Simulation summary

At the HSE level, 2H-WSe2 [P63/mmc] (under -0.5% of biaxial strain in the (0001) plane) shows a calculated widest gap near the Fermi level of 1.328 eV and a calculated gap between filled and empty levels of 1.328 eV. When WSe2 (P63/mmc) is measured, the band gap is 1.2 eV (n-type).
According to GGA-PBEsol, the (11-20) surface plane of TaC (tantalum carbide) [P6₃mc, No. 186] (6.9 Å slab) (remark: doubtful: it includes the strain energy of another functional's geometry) has a surface energy of 2.50 J/m². Experimentally, TaC (phase not stated) has a mean surface energy of 1.29 J/m² (1373 K).
According to PET-OMat-S (machine-learned potential), the Pd-Pt compound Pd₃Pt₅ [I4/mmm, No. 139] has a volume of 15.4 Å³ per atom.
According to GGA-PBE, monoclinic Ga2S3 [Cc] has a shear modulus (Hill average) of 22.42 GPa, a Young's modulus (Hill average) of 53.98 GPa, a longitudinal speed of sound in a polycrystal of 4.196 km/s, a transverse speed of sound in a polycrystal of 2.559 km/s and an elastic Debye temperature of 296.5 K.
According to GGA-PBEsol, Bi_Sr in Sr₂TiTaO₆ (strontium titanium tantalum oxide) [P4/mmm, No. 123] (25% Bi substitution) has a density of states within about 0.4 eV of the Fermi level of 0.344 states/eV per atom.
According to GGA-PBE, Sb_Sn (site 4 of 5) in SiSn [R3m, No. 160] (20% Sb substitution) (remark: doubtful) has a density of states within about 0.4 eV of the Fermi level of 0.332 states/eV per atom.
According to GGA-PBE, the (10-10) surface of Sc2InN3 [P-3m1] (8.4 Å film) has an electron affinity of 3.09 eV.
According to LDA, the (100) surface plane of TiSiO₄ [Cmmm, No. 65] (6.2 Å slab) has an ionization potential of 8.14 eV.
At the GGA-PBEsol level, simple cubic Ge shows a lattice constant a of 2.667 Å.
At the GGA-PBE level, the (001) surface of BiS2 [C2/m] (4.4 Å film) shows a calculated smallest direct gap of 1.532 eV.
At the optB88-vdW level, the (110) surface plane of W-Pt compound WPt [P4/mmm, No. 123] (11.6 Å slab) shows a surface energy of 2.87 J/m².
According to HSE06@PBE, the (001) surface plane of t-LaNbO₄ (5.7 Å slab) has a calculated smallest direct gap of 6.247 eV. As measured, bulk LaNbO4 (monoclinic fergusonite, C2/c) has a band gap of 4.35 eV (powder, UV-vis diffuse reflectance).
At the GGA-PBEsol level, LiZnPTe₄ [I-4, No. 82] shows a formation energy of -0.18 eV per atom.
According to rSCAN, the (11-20) surface plane of wurtzite GaP (7.7 Å slab) has a calculated band gap of 2.03 eV. Experiment gives GaP (P63mc) a band gap of 2.19 eV (nanostructure, film, 10 K, photoluminescence excitation).
At the SevenNet-0 (machine-learned potential) level, NiB (nickel boride) [Cmcm, No. 63] shows a volume of 8.0 Å³ per atom. In the lab, it shows a volume of 8.02 Å³/atom (diffraction).
According to HSE, K₂Na₄MnCl₈ (potassium sodium manganese chloride) [I4/mmm, No. 139] has a largest spin moment on one atom of 4.484 μB.
At the vdW-DF-cx level, neutral Va_Si (next to 4 Si) in Si₄Ge₃Sn [P3m1, No. 156] (simulation box of 32 atoms) shows a density of states within about 0.4 eV of the Fermi level of 0.150 states/eV per atom.
According to GGA-PBE, the (100) surface plane of Sn-Bi compound SnBi [I-4m2, No. 119] (18.6 Å slab) has a surface energy of 0.24 J/m².
According to r2SCAN+D3(BJ), a two-dimensional structure of CdI2-type MgI₂ (4L) has a cleavage energy of 0.20 J/m².
According to PBE+D3(BJ), the (100) surface plane of theta-Al₂O₃ (11.6 Å slab) has an ionization potential of 6.93 eV.
According to PBE0, MgZnO₂ (magnesium zinc oxide) [P3m1, No. 156] has a calculated widest gap near the Fermi level of 4.857 eV and a calculated gap between filled and empty levels of 4.857 eV. When Mg0.5Zn0.5O (alloy) is measured, the band gap is 4.5 eV (film).
At the PBEsol+U level, a two-dimensional structure of MnSb₂F₁₂ shows an ionization potential of 9.38 eV.
According to GGA-PBE, Mo substituting for Nb (site 2 of 4) in TaNb3Sb4 [Cm] (1 in 12) has a lattice constant a of 7.468 Å, a lattice constant b of 7.481 Å, a lattice constant c of 12.79 Å, a mean distance from the doped site to its 6 nearest neighbours of 2.784 Å and a change in volume per atom of -0.536 %.
At the GGA-PBE level, the La-Ag-Mg-In compound La₄Ag₈Mg₃In [Pm-3m, No. 221] shows a calculated band gap of 0.00 eV.
According to GGA-PBEsol, Mn_Fe (4-fold site) in Fe₃O₄ (iron oxide) [Fd-3m, No. 227] (substituted fraction x = 1/12) (remark: not the ground state) has a substitution energy of -0.69 eV.
At the GGA-PBE level, Mo substituting for Ta in Ta2Nb3N5 [P-6m2] (1 in 8) shows a density of states within about 0.4 eV of the Fermi level of 0.092 states/eV per atom.
At the rev-vdW-DF2 level, S_C in Hf₅C₂N₃ [C2/m, No. 12] (substituted fraction x = 1/6) (remark: doubtful: it includes the strain energy of another functional's geometry) shows a substitution energy of 0.26 eV.
At the GGA-PBE level, Ga_Zn in ZnSiN₂ [R3m, No. 160] (substituted fraction x = 1/7) shows a lattice constant a of 3.105 Å, a lattice constant c of 15.58 Å, a mean distance from the doped site to its 4 nearest neighbours of 1.942 Å and a change in volume per atom of 0.532 %.
At the LDA level, the (11-20) surface plane of Al₂PAs [R3m, No. 160] (9.9 Å slab) shows an ionization potential of 5.67 eV.
According to HSE06@PBE, InGaAlN₃ (indium gallium aluminum nitride) [P3m1, No. 156] has a calculated widest gap near the Fermi level of 1.605 eV and a calculated gap between filled and empty levels of 1.605 eV.
According to MACE-MPA-0 (machine-learned potential), InAl₄GaN₆ (indium aluminum gallium nitride) [Cm, No. 8] has a longitudinal speed of sound in a polycrystal of 8.257 km/s, a transverse speed of sound in a polycrystal of 4.694 km/s and an elastic Debye temperature of 685.8 K.
At the GGA-PBE level, Al12P10SbAs [Amm2] shows a bulk modulus of 78 GPa.